Calculated properties

Q: What does vdW-DF3-opt2 give for CrF$_6$ (space group No. 148) (at 1 GPa) (remark: without LO-TO splitting)?
A: The highest Γ-point phonon frequency is 702 cm^-1.

Q: What does GGA-PBEsol give for AlBP$_2$ (space group No. 31) (remark: without LO-TO splitting)?
A: The highest Γ-point phonon frequency is 684 cm^-1.

Q: What does GGA-PBEsol give for Mn$_4$CoPd (space group No. 123) (remark: doubtful: the run may have ended in a false, metastable or unconverged electronic or spin state; without LO-TO splitting)?
A: The highest Γ-point phonon frequency is 243 cm^-1.

Task: estimate the PET-OMat-S (machine-learned potential) result for tetragonal LaVO4 (space group I41/amd) (remark: without LO-TO splitting).
Answer: highest Γ-point phonon frequency 838 cm^-1
As measured, LaVO4 (monoclinic monazite, P21/c) has a highest zone-centre phonon of 874.1 cm⁻¹ (powder, 300 K, Raman spectroscopy).

Q: What does GGA-PBEsol give for Cu$_2$O$_3$ (space group No. 43) (remark: without LO-TO splitting)?
A: The highest Γ-point phonon frequency is 625 cm^-1.

Task: estimate the GGA-PBEsol result for Sc$_2$HfC$_2$ (space group No. 71) (remark: without LO-TO splitting).
Answer: highest Γ-point phonon frequency 628 cm^-1

Q: What does PET-OMAD-S (machine-learned potential) give for AuGaSiSe$_4$ (space group No. 82) (remark: without LO-TO splitting)?
A: The highest Γ-point phonon frequency is 404 cm^-1.

Task: estimate the PET-OMat-S (machine-learned potential) result for YTaB$_4$ (space group No. 191) (remark: without LO-TO splitting).
Answer: highest Γ-point phonon frequency 748 cm^-1

Q: What does r2SCAN meta-GGA give for Zr$_2$AlN (space group No. 166) (remark: without LO-TO splitting)?
A: The highest Γ-point phonon frequency is 512 cm^-1.

Q: What does r2SCAN meta-GGA give for Ga3P2Bi (space group P3m1) (remark: without LO-TO splitting)?
A: The highest Γ-point phonon frequency is 356 cm^-1.

Q: What does r²SCAN+rVV10 give for Sn2Ge3SeTe4 (space group R3m) (-0.8% biaxial strain in the (11-20) plane) (remark: without LO-TO splitting)?
A: The highest Γ-point phonon frequency is 177 cm^-1.

Task: estimate the PET-OMat-S (machine-learned potential) result for MgCoNi$_2$C (space group No. 123) (remark: without LO-TO splitting).
Answer: highest Γ-point phonon frequency 619 cm^-1

Q: What does r2SCAN meta-GGA give for Pb3MgS2Se2 (space group R3m) (remark: without LO-TO splitting)?
A: The highest Γ-point phonon frequency is 266 cm^-1.

Q: What does HSE06 hybrid DFT give for Ca2Au2PSb (space group P3m1) (at 3 GPa) (remark: without LO-TO splitting)?
A: The highest Γ-point phonon frequency is 239 cm^-1.

Task: estimate the GGA-PBEsol result for LaAuSn (space group No. 186) (+1% biaxial strain in the (0001) plane) (remark: without LO-TO splitting).
Answer: highest Γ-point phonon frequency 150 cm^-1

Task: estimate the HSE06 hybrid DFT result for Mo$_2$Pb$_3$Sb (space group No. 42) (remark: without LO-TO splitting).
Answer: highest Γ-point phonon frequency 208 cm^-1

Task: estimate the MACE-MPA-0 (machine-learned potential) result for Sc$_6$CoNi$_3$Zn$_2$ (space group No. 107) (+1.6% biaxial strain in the (001) plane, other dimensions held) (remark: without LO-TO splitting).
Answer: highest Γ-point phonon frequency 217 cm^-1

Task: estimate the DFT-LDA result for Zn₄CsP₂As (space group P4/mmm, no. 123) (remark: without LO-TO splitting).
Answer: highest Γ-point phonon frequency 318 cm^-1

Task: estimate the GGA-PBEsol result for ordered K$_2$NaP$_{0.5}$As$_{0.5}$ (space group No. 187) (on the lattice of K4Na2PSb) (remark: without LO-TO splitting).
Answer: highest Γ-point phonon frequency 151 cm^-1

Task: estimate the PET-OMAD-S+D3(BJ) (machine-learned potential) result for Sb$_4$S$_5$ (space group No. 4) (remark: without LO-TO splitting).
Answer: highest Γ-point phonon frequency 351 cm^-1

Task: estimate the GGA-PBEsol result for NaCaLaF$_6$ (space group No. 143) (-3% biaxial strain in the (0001) plane) (remark: without LO-TO splitting).
Answer: highest Γ-point phonon frequency 418 cm^-1

Q: What does rev-vdW-DF2 give for PtTeBr2 (space group P21/m) (remark: without LO-TO splitting)?
A: The highest Γ-point phonon frequency is 210 cm^-1.

Task: estimate the r2SCAN meta-GGA result for SrCaNBr (space group No. 164) (remark: without LO-TO splitting).
Answer: highest Γ-point phonon frequency 472 cm^-1

Task: estimate the GGA-PBEsol result for Pd2CuZn (space group P4mm) (remark: without LO-TO splitting).
Answer: highest Γ-point phonon frequency 232 cm^-1

Q: What does GGA-PBEsol give for In$_3$BP$_2$Sb$_2$ (space group No. 25) (remark: without LO-TO splitting)?
A: The highest Γ-point phonon frequency is 466 cm^-1.

Q: What does r²SCAN+rVV10 give for ZrNbS$_3$Te (space group No. 156) (remark: without LO-TO splitting)?
A: The highest Γ-point phonon frequency is 361 cm^-1.

Q: What does r2SCAN meta-GGA give for ordered Sn$_{0.25}$Si$_{0.25}$Ge$_{0.5}$ (space group No. 26) (remark: without LO-TO splitting)?
A: The highest Γ-point phonon frequency is 390 cm^-1.

Task: estimate the r2SCAN meta-GGA result for MnFe$_2$Ni (space group No. 139) (+1% biaxial strain in the (001) plane) (remark: doubtful: it relaxed to a cell whose proportions differ from the given one's by over 8%; without LO-TO splitting).
Answer: highest Γ-point phonon frequency 302 cm^-1

Task: estimate the PET-MAD-S 1.6 (machine-learned potential) result for LiAsN2 (space group I-42d) (remark: without LO-TO splitting).
Answer: highest Γ-point phonon frequency 841 cm^-1

Task: estimate the r2SCAN meta-GGA result for MgAl$_2$Se$_4$ (space group No. 111) (remark: without LO-TO splitting).
Answer: highest Γ-point phonon frequency 419 cm^-1

Q: What does PET-OMAD-S (machine-learned potential) give for CaAuO$_2$ (space group No. 12) (on the lattice of SrAuO2) (remark: without LO-TO splitting)?
A: The highest Γ-point phonon frequency is 544 cm^-1.

Task: estimate the GGA-PBEsol result for RuAuZn$_2$ (space group No. 123) (remark: without LO-TO splitting).
Answer: highest Γ-point phonon frequency 231 cm^-1